Crystal  Space group  System  measured  Functional  Remark  Result
monoclinic In2SeS  P2_1/m  -  -  rev-vdW-DF2  -  directionally averaged hole effective mass (harmonic mean) 0.139 m0; shear modulus (VRH average) 13.87 GPa; Hill Young's modulus EH 35.45 GPa; Hill-averaged Poisson ratio 0.278
monoclinic InSc3STe5  Cm  -  -  r²SCAN+rVV10  -  ⟨d⟩ from the Sc site to its 6 NNs 2.884 Å
rhombohedral Na2LiCu3C6  R32  -  -  PBEsol  doubtful  directionally averaged hole effective mass (harmonic mean) 1.359 m0
trigonal In6P4AsSb  P3m1  external pressure of 3 GPa  -  r2SCAN  -  relative volume change -4.391 %
cubic MgZrPdCd  F-43m  -  -  PBEsol  -  E_form -0.4 eV atom⁻¹
CoPt2Cu5  I4/mmm  on the lattice of CoPt2Ni5  -  PBEsol  doubtful  spin polarisation near the Fermi level -52.77 %
triclinic NaMnPO5  P-1  under +3% shear between [001] and [010]  -  r2SCAN  -  largest on-site spin moment 2.602 μB; E_strain 0.985 meV per atom; shear stress τ 1.063 GPa
cubic VNi3Se4  P-43m  -  -  SG4  -  average volume per atom 19 Å3/atom
hexagonal VZnGa  P6_3/mmc  external pressure of 1.5 GPa  -  PBEsol+D3(BJ)-ATM  -  magnetic moment per atom 0.3 Bohr magnetons per atom
triclinic Y6PbGe3Si4  P1  -4.5% (001) biaxial strain  -  revTPSS  -  DOS within ~0.4 eV of EF 0.412 states/eV per atom
hexagonal ReO3  P6/mmm  -  ReO3 (Pm-3m): volume = 13.02 Å³/atom (diffraction)  r²SCAN+SOC  -  average volume per atom 10 Å3/atom
tetragonal AgCuPS4  I-4  +1.5% (001) biaxial strain, out-of-plane dimension fixed  -  MACE-MPA-0 (machine-learned potential)  -  E_strain 1.871 meV per atom; half-trace of the in-plane stress tensor (compression negative) 0.895 GPa
rhombohedral Te3As4  R-3m  +1.5% [0001] uniaxial strain  -  rev-vdW-DF2  -  average volume per atom 26 Å3/atom
cubic Ba2SrMnO6  Fm-3m  -  -  r2SCAN  -  E_form -2.4 eV atom⁻¹
tetragonal SrCaSe4  P4/nbm  with the lattice vectors of SrCaTe4  -  GW (G0W0@r²SCAN)  -  theoretical energy gap 2.3 eV
orthorhombic CeRu2BP  Cmcm  -  -  MACE-MPA-0 (machine-learned potential)  -  average volume per atom 16 Å3/atom